Calculated properties

At the LDA level, copper chromium sulfide (CuCrS$_{2}$) (R3m, No. 160) shows a largest spin moment on one atom of 3.177 μB. Experiment gives it an ordered moment of 2.37 μB (for Cr, by neutron diffraction).
At the r2SCAN level, chromium rhenium oxide (CrReO$_{4}$) (P-43m, No. 215) shows a largest spin moment on one atom of 3.239 μB. When CrReO4 (C2/m) is measured, the ordered moment is 1.91 μB (for Cr, 2 K, neutron powder diffraction).